| Formula | Space group | System | Functional | Remark | Result | experiment |
|---|---|---|---|---|---|---|
| wurtzite ZnO | P6$_{3}$mc | (10-10) plane strained biaxially by -3% | HSE06 hybrid DFT | without LO-TO splitting | highest-frequency Γ mode without LO–TO splitting 559 cm^-1 | unstrained ZnO (P63mc): highest zone-centre phonon = 551.7 cm⁻¹ (single crystal, 10 K, inelastic neutron scattering) |
| HfTa$_{2}$O$_{7}$ | Pa-3 | - | r2SCAN meta-GGA | - | E$_{f}$ -3.18 eV atom⁻¹ | - |
| Rb$_{2}$TaSBr$_{5}$ | I4mm | - | rev-vdW-DF2 | - | E$_{f}$ -1.61 eV atom⁻¹ | - |
| black P | - | -2.25% [100] uniaxial strain, lateral dimensions fixed | r²SCAN+D3(BJ) | without LO-TO splitting | highest-frequency Γ mode without LO–TO splitting 498 cm^-1 | unstrained P (orthorhombic A17 black phosphorus, Cmce): highest zone-centre phonon = 467 cm⁻¹ (Raman) |
| Zr3S3Se2Te | P3m1 | - | r²SCAN+D3(BJ) | - | mean atomic volume 24.9 Å³ per atom | - |
| CaAuPdGe$_{2}$ | I-4m2 | - | r2SCAN meta-GGA | without LO-TO splitting | highest-frequency Γ mode without LO–TO splitting 237 cm^-1 | - |
| BaLuCu$_{2}$Ge$_{2}$ | P-3m1 | - | HSE06 hybrid DFT | doubtful: it includes the strain energy of another functional's geometry | E$_{f}$ -0.58 eV atom⁻¹ | - |
| Mg$_{6}$GeO$_{8}$ | Fm-3m | biaxially strained by -4.5% in the (001) plane, cell otherwise fixed | r2SCAN meta-GGA | - | E(ε) − E(0) 55.35 meV atom⁻¹; mean in-plane stress (negative in compression) -22.28 GPa | - |
| CuAgIn$_{2}$Se$_{2}$Te$_{2}$ | P1 | shear strain of +1.5% between the [010] and [100] directions | TPSSh | - | calculated E$_{g}$ (direct) 0.620 eV | - |
| V$_{3}$W | Cmcm | - | r2SCAN meta-GGA | - | resistivity ρ at 300 K 19.8 micro-ohm cm | - |
| VNi$_{5}$ | C2/m | - | HSE06 hybrid DFT | - | E$_{f}$ 0.00 eV atom⁻¹ | - |
| BaO | F-43m | - | AFQMC | - | bulk modulus B$_{0}$ 54 GPa | BaO (halite, Fm-3m): bulk modulus = 66.2 GPa (isothermal) |
| SrAg2Al | R3m | - | MACE-MPA-0 (machine-learned potential) | - | shear modulus (VRH average) 17.31 GPa; Young's modulus (Voigt–Reuss–Hill average) 44.69 GPa; C$_{11}$ 80.74 GPa; C$_{12}$ 29.29 GPa; C$_{13}$ 15.14 GPa; C$_{33}$ 51.83 GPa | - |
| CaPbHfZrO$_{6}$ | Cm | - | MS-B86bl | doubtful | electron band mass 0.53 m_0 | - |
| NiCu$_{3}$ | I4/mmm | - | PET-OMat-S (machine-learned potential) | - | mean atomic volume 11.5 Å³ per atom | - |
| Y$_{2}$HfO$_{5}$ | Cmcm | - | r²SCAN+rVV10 | doubtful: it includes the strain energy of another functional's geometry | E$_{f}$ -3.87 eV atom⁻¹ | - |
| SO$_{2}$ | P2$_{1}$2$_{1}$2$_{1}$ | at p = 8 GPa | r²SCAN+D3(BJ) | without LO-TO splitting | highest-frequency Γ mode without LO–TO splitting 1316 cm^-1 | SO2 (Aea2) at ambient pressure: highest zone-centre phonon = 1322 cm⁻¹ (infrared absorption) |
| MgGeSnS$_{3}$ | P3m1 | - | HSEsol | - | calculated band-gap energy 0.59 eV | - |
| Cs$_{2}$PtH$_{6}$ | Fm-3m | - | HSE06 hybrid DFT | - | calculated band-gap energy 4.91 eV | - |
| C15 LaRh$_{2}$ | Fd-3m | - | DFT (PBEsol) | - | electronic DOS in a window of about ±0.2 eV centered on the Fermi energy 0.501 states/eV per atom | - |
| Mn2CoZn | P4mm | - | LAK | - | net spin moment 2.21 Bohr magnetons per atom | - |
| TiVCo$_{2}$Sb$_{2}$ | P-4m2 | - | optB86b-vdW | - | net spin moment 0.17 Bohr magnetons per atom | - |
| SnSi$_{7}$ | P-4m2 | (001) plane strained biaxially by -1% | rVV10 | - | mean atomic volume 22.1 Å³ per atom | - |
| Bi$_{2}$Rh | C2/m | - | HSEsol | doubtful | electronic DOS in a window of about ±0.4 eV centered on the Fermi energy 0.456 states/eV per atom | - |